Calculated properties

Calculations on L12 Pt3Sn in Pm-3m (+1% biaxial strain in the (001) plane) with r²SCAN yield an atomic volume of 16.4 Å3/atom. In experiments on unstrained Pt3Sn (Pm-3m), the volume is 16.00 Å³/atom (diffraction).

Calculations on GeSi$_3$ in P$\bar{4}$m2, no. 115 ((001)-plane biaxial strain: -0.8%) with Tersoff (force field) yield an atomic volume of 20.5 Å3/atom.

Calculations on Sc$_3$Rh$_2$Au in P$\bar{3}$m1, no. 164 with GGA-PBEsol yield an atomic volume of 17.2 Å3/atom.

With r²SCAN, we obtain for β-Li$_3$Sb (+0.5% strain applied along the [111] axis) an atomic volume of 17.5 Å3/atom. Measurements on unstrained Li3Sb (Fm-3m) find a volume of 17.64 Å³/atom (diffraction).

Calculations on Ge$_3$Sn in P$\bar{4}$m2, no. 115 with revPBE yield an atomic volume of 28.3 Å3/atom.

With r²SCAN, we obtain for rocksalt TiN (+3.6% strain applied along the [001] axis) an atomic volume of 9.7 Å3/atom. As measured, unstrained TiN (Fm-3m) has a volume of 9.51 Å³/atom (diffraction).

Calculations on ZrSiC$_2$ in P6$_3$mc, no. 186 with GGA-PBEsol yield an atomic volume of 13.1 Å3/atom.

Calculations on W in Im$\bar{3}$m, no. 229 ((111)-plane biaxial strain: +1%) with LDA yield an atomic volume of 15.7 Å3/atom. In experiments on unstrained W (Im-3m), the volume is 15.85 Å³/atom (diffraction).

With PET-OMat-S+D3(BJ) (machine-learned potential), we obtain for NaNbN$_2$ in R$\bar{3}$m, no. 166 an atomic volume of 11.8 Å3/atom.

Calculations on Al$_2$BP$_3$ in P3m1, no. 156 with PET-OMAD-S (machine-learned potential) yield an atomic volume of 17.4 Å3/atom.

With r²SCAN, we obtain for Ti in P6/mmm, no. 191 an atomic volume of 17.0 Å3/atom. Experimentally, Ti (P63/mmc) has a volume of 17.64 Å³/atom (diffraction).

Calculations on VFe$_2$In in Fm$\bar{3}$m, no. 225 with PET-OMAD-S (machine-learned potential) yield an atomic volume of 12.8 Å3/atom.

Calculations on zincblende InSb in F$\bar{4}$3m, no. 216 with LDA yield an atomic volume of 33.3 Å3/atom. As measured, it has a volume of 33.98 Å³/atom (diffraction).

Calculations on NbC in Pm$\bar{3}$m, no. 221 with r²SCAN yield an atomic volume of 13.9 Å3/atom. When NbC (Fm-3m) is measured, the volume is 11.16 Å³/atom (diffraction).

With GFN1-xTB (tight binding), we obtain for zinc-blende BP in F-43m (-1.5% uniaxial strain along [110]) an atomic volume of 11.8 Å3/atom. As measured, unstrained BP (F-43m) has a volume of 11.68 Å³/atom (diffraction).

With PET-OMAD-S (machine-learned potential), we obtain for CaZn2P2 in P-3m1 an atomic volume of 18.5 Å3/atom. When it is measured, the volume is 19.31 Å³/atom (diffraction).

With WC, we obtain for cubic Ag2O in Pn-3m (at 3 GPa) an atomic volume of 17.1 Å3/atom. When Ag2O (Pn-3m) at ambient pressure is measured, the volume is 17.50 Å³/atom (diffraction).

Calculations on rock-salt SrTe in Fm-3m with GGA-PBEsol yield an atomic volume of 36.2 Å3/atom.

Calculations on TaMo in P4/nmm, no. 129 ((4+4) SL) with r²SCAN yield an atomic volume of 16.8 Å3/atom.

With GGA-PBE, we obtain for rock-salt RbCl in Fm-3m (at 1 GPa) an atomic volume of 35.4 Å3/atom. Experimentally, RbCl (Fm-3m) at ambient pressure has a volume of 35.60 Å³/atom (diffraction).

With PET-OMAD-S (machine-learned potential), we obtain for cubic BaF$_2$ (at p = 2.5 GPa) an atomic volume of 18.7 Å3/atom. As measured, BaF2 (Fm-3m) at ambient pressure has a volume of 19.86 Å³/atom (diffraction).

With GGA-PBEsol, we obtain for D022 TaGa$_3$ ((001)-plane biaxial strain: +2.4%) an atomic volume of 15.9 Å3/atom. In the lab, unstrained TaGa3 (I4/mmm) shows a volume of 16.05 Å³/atom (diffraction).

With Vashishta (force field), we obtain for ZB InP (-2% strain applied along the [111] axis) an atomic volume of 25.0 Å3/atom. As measured, unstrained InP (F-43m) has a volume of 25.27 Å³/atom (diffraction).

Calculations on TaV2N3 in P-6m2 with GGA-PBEsol yield an atomic volume of 9.2 Å3/atom.

With SCAN, we obtain for rocksalt NaCl (at p = 4 GPa) an atomic volume of 19.2 Å3/atom. Experimentally, NaCl (Fm-3m) at ambient pressure has a volume of 22.19 Å³/atom (diffraction).

Calculations on Li$_2$RhGa in F$\bar{4}$3m, no. 216 with GGA-PBEsol yield an atomic volume of 12.9 Å3/atom. As measured, it has a volume of 13.72 Å³/atom (diffraction).

Calculations on LiPt in P-6m2 with PET-OMat-S (machine-learned potential) yield an atomic volume of 13.9 Å3/atom. Experiment gives LiPt (P-6m2) a volume of 13.62 Å³/atom (diffraction).

With r²SCAN+D3(BJ), we obtain for cubic perovskite RbMgF$_3$ an atomic volume of 13.3 Å3/atom.

With r²SCAN, we obtain for LaAlGe in I4$_1$md, no. 109 ((001)-plane biaxial strain: +3.6%) an atomic volume of 24.8 Å3/atom. When unstrained LaAlGe (I41md) is measured, the volume is 23.23 Å³/atom (diffraction).

Calculations on delafossite CuAlO$_2$ in R$\bar{3}$m, no. 166 ((0001)-plane biaxial strain: -0.5%) with rigid-ion Morse (force field) yield an atomic volume of 9.7 Å3/atom. As measured, unstrained CuAlO2 (R-3m) has a volume of 10.04 Å³/atom (diffraction).

With GGA-PBEsol, we obtain for GaAlP$_2$ in P3m1, no. 156 an atomic volume of 20.3 Å3/atom.

Calculations on In$_2$PN in R3m, no. 160 with GGA-PBE yield an atomic volume of 20.9 Å3/atom.